We ran r²SCAN on orthorhombic Os2Ir5Al8 (No. 65) and found that its volumetric mass density is 12.82 g/cm³, its energy above the convex hull of competing phases is 24 meV/atom, its E_coh per atom is 6.26 eV/atom and its DOS(E_F) is 0.09 per eV per atom.
When stibioclaudetite (SbAsO3) (P21/c) is calculated with HSE, the theoretical VBM–CBM gap is 4.5 eV.
When the (010) facet of orthorhombic nickel germanide (NiGe) (No. 63) (sites: 2) is calculated with RPA, on RPBE's structures, the E_ads(H) from the RPA is 0.45 eV, the ΔE_ads of CO at the RPA level is -0.23 eV and the E_ads(H) − E_ads(CO) (RPA) is 0.68 eV.
When trigonal Ti2TaC2N (No. 164) is calculated with r²SCAN, the theoretical VBM–CBM gap is 0.0 eV.
We ran r²SCAN on tetragonal Mg2Zr3Zn2 (No. 139) and found that its theoretical VBM–CBM gap is 0.0 eV.
When monoclinic Pd5IrTe4 (No. 5) is calculated with r²SCAN, the modulus of elasticity in shear is 34 GPa and the elastic modulus (E) is 92 GPa.
We ran r²SCAN on monoclinic Zr8Ge8Sb3AsTe4 (No. 6) and found that its total magnetic moment per atom is 0.0 μB/atom.
We ran r2SCAN+rVV10 on Li6Cd2ZnSi3Se12 (Pmn21) and found that its modulus of elasticity in shear is 16 GPa and its elastic modulus (E) is 42 GPa.
When orthorhombic NdCuO3 (No. 57) is calculated with r²SCAN, the volumetric mass density is 6.40 g/cm³ and the energy above the convex hull of competing phases is 8 meV/atom.
We ran r²SCAN on the (010) facet of monoclinic TlAg47S24 (No. 6) and found that its surface energy is 0.3 J/m2.
When the (010) surface of RhBi2 (P21/c) is calculated with r2SCAN+rVV10, the surface energy is 1.0 J/m2.
When monoclinic LaBiOS2 (No. 12) is calculated with HSE, the theoretical VBM–CBM gap is 1.3 eV. In the lab, LaBiOS2 (layered BiS2-type, P4/nmm) shows a band gap of 1.1 eV (ceramic, 300 K, ultraviolet photoemission).
When monoclinic ThPaSe4 (No. 10) is calculated with r2SCAN+D4, the total magnetic moment per atom is 0.0 μB/atom.
We ran r2SCAN+rVV10 on hexagonal Nd2Zn2I (No. 194) and found that its volume is 27 Å³ per atom.
When SrCu2GeS4 (I-42m) is calculated with HSE06+D3, the theoretical direct gap E_g^dir is 1.75 eV, the theoretical E_g^SOC is 1.75 eV, the volumetric mass density is 4.44 g/cm³ and the energy above the convex hull of competing phases is 26 meV/atom. As measured, SrCu2GeS4 (trigonal) has a band gap of 2.8 eV and a density of 4.12 g/cm³ (from lattice parameters, X-ray).
We ran HSE on Tl(OH)F2·H2O (Cm) and found that its theoretical direct gap E_g^dir is 4.42 eV.
When perovskite Mn2CrSbO6 is calculated with r2SCAN+U, the volumetric mass density is 5.92 g/cm³ and the energy above the convex hull of competing phases is 31 meV/atom.
We ran r²SCAN on trigonal Ti3CN (No. 156) (remark: the magnetic order is undecided) and found that its total magnetic moment per atom is 0.0 μB/atom.
We ran HSEsol on triclinic Mg8InTe6Se3 (No. 1) and found that its theoretical E_g^SOC is 1.27 eV and its energy above the convex hull of competing phases is 71 meV/atom.
We ran r2SCAN+rVV10 on Rb2PdAu2 (Cmce) and found that its modulus of elasticity in shear is 17 GPa and its elastic modulus (E) is 46 GPa.
When trigonal Sr2SnS3 (No. 164) is calculated with HSE06+D3, the theoretical VBM–CBM gap is 2.2 eV.
We ran r²SCAN on the (10-12) facet of hexagonal Ta4Fe3 (No. 191) and found that its surface energy is 2.8 J/m2.
We ran GGA-PBEsol on Ca3SiO (Pm-3m) and found that its total magnetic moment per atom is 0.0 μB/atom.
We ran r²SCAN on the (100) facet of tetragonal BeSnP2 (No. 122) and found that its ionization energy is 5.5 eV.
We ran r2SCAN+rVV10 on the (01-15) surface of SnONH (R3m) (remark: may be polar) and found that its surface energy is 1.1 J/m2.
We ran r2SCAN+rVV10 on tetragonal Cs2Ni33Ge15 (No. 123) and found that its volume is 13 Å³ per atom.
We ran revTPSS on NiIr3Zn4 (Im-3m) and found that its volume is 13 Å³ per atom.
When the (001) facet of orthorhombic TaSi4 (No. 21) is calculated with r²SCAN, the E_vac − E_F is 4.5 eV.
We ran r2SCAN+rVV10 on tetragonal copper disulfide (CuS2) (No. 113) and found that its volume is 18 Å³ per atom. In experiments on CuS2 (P21), the volume is 15.46 Å³/atom (293 K, diffraction).
When orthorhombic PbTcO3 (No. 36) is calculated with r²SCAN, the largest atomic magnetic moment is 1.41 μ_B and the magnetization is 0.00 T.
When rhombohedral NiHfO3 (No. 148) is calculated with r2SCAN+U, the volumetric mass density is 8.37 g/cm³ and the energy above the convex hull of competing phases is 112 meV/atom.
When trigonal Sc3Mg2Mo6In4C6 (No. 165) is calculated with r²SCAN, the largest atomic magnetic moment is 0.18 μ_B, the magnetization is 0.00 T, the spin polarization ratio at the Fermi energy (absolute value) is 0.00 % and the energy by which FM order is favored over the best competing order is -5 meV per magnetic atom.